Calculated properties

crystal; symmetry; system; theory; remark; result; lab value
GePtTa; P21/m; -; HSE; -; atomic volume 16.1 A^3/atom; -
Y3Ir2Zn; P4/mmm; on the lattice of Y3Ir2Au; r²SCAN; doubtful; DOS within ~0.2 eV of EF 0.456 states/eV per atom; -
Pd3TiZn2; P4/mmm; -; GGA-PBEsol; -; "DOS within ~0.4 eV of EF 0.525 states/eV per atom; spin polarization near the Fermi level 1.61 %; maximum local spin moment 0.278 μ_B"; -
Ge3La2Rh4Zn; P-4m2; -; AM05; -; DOS within ~0.2 eV of EF 0.689 states/eV per atom; -
Al2Ga2N5Sc; R3m; -; r²SCAN; without LO-TO splitting; maximum zone-center phonon frequency (no LO-TO splitting) 806 cm⁻¹; -
BiCl6Li; P312; -; LDA; -; "G_VRH 7.78 GPa; VRH Young's modulus 21.74 GPa; C11 47.44 GPa; C12 30.07 GPa; C13 29.86 GPa; C33 43.06 GPa"; -
double perovskite Ba2InO6Ta; -; -; DD-r²SCANH; -; computed direct gap Eg,dir 6.716 eV; -
Hf3SSe5; P3m1; -; GLLB-SC; -; CBM effective mass 0.53 m0; -
CuMgPtSc; F-43m; -; optPBE-vdW; without LO-TO splitting; maximum zone-center phonon frequency (no LO-TO splitting) 270 cm⁻¹; -
SSb2Zn; R3m; -; r²SCAN+D3(BJ); -; "lattice constant a 3.963 angstrom; lattice parameter c 24.13 angstrom; calculated density 5.176 g/cm³; nearest-neighbor distance averaged over all atoms 2.569 angstrom; mean S–neighbor distance (3 nearest neighbors) 2.321 angstrom"; -
Cd2MgSe2Te; Cmc21; -; HSE; -; computed band-gap energy 1.50 eV; -
AsGa2In2P3; Cmm2; -; PET-OMat-S+D3(BJ) (machine-learned potential); -; atomic volume 23.5 A^3/atom; -
CoCuPt; Imm2; -; r²SCAN; -; "DOS within ~0.2 eV of EF 0.749 states/eV per atom; ⟨vF⟩ 3.877 10⁵ m/s; spin polarization near the Fermi level -61.17 %; maximum local spin moment 2.138 μ_B"; -
Cu2GeS2Se; Imm2; under biaxial strain of +1% in the (001) plane; LDA; -; atomic volume 19.0 A^3/atom; -
MnTa2V3; R-3m; -; HSE; -; computed band-gap energy 0.00 eV; -
SbCrO3; R3c; -; HSE; doubtful; atomic volume 12.4 A^3/atom; -
AsGaS3Se; P1; -; GGA-PBEsol; -; "lowest optical phonon frequency at Γ (imaginary shown as negative) 59.29 cm⁻¹; ε∞ (isotropic average) 7.245; mean long-wavelength refractive index 2.692"; -
CsF2; I4/mmm; -; HSE; -; atomic volume 21.9 A^3/atom; -
GaInNiZr6; P-6; -; PET-OMat-S (machine-learned potential); -; K0 98 GPa; -
Ba2Bi2Mg; Cmc21; -; vdW-DF-cx; -; direction-averaged hole mass mh (harmonic mean) 0.176 m0; -
Cu2GeS3; Cmc21; -; optB88-vdW; doubtful: it includes the strain energy of another functional's geometry; formation energy per atom -0.44 eV per atom; Cu2GeS3 (Cc): formation enthalpy = -214 kJ/mol (by electromotive force measurements)
C4Si3W; Amm2; under biaxial strain of -3% in the (001) plane; GFN1-xTB (tight binding); -; lowest optical phonon frequency at Γ (imaginary shown as negative) 120.9 cm⁻¹; -
BBr2CsMgO3Zn; R3; -; PBE0; -; K0 34 GPa; -
AlLa2NSr; P4/mmm; -; MACE-MPA-0 (machine-learned potential); -; "G_VRH 35.76 GPa; VRH Young's modulus 89.04 GPa; C11 101.9 GPa; C12 49.78 GPa; C13 27.95 GPa; C33 109.7 GPa"; -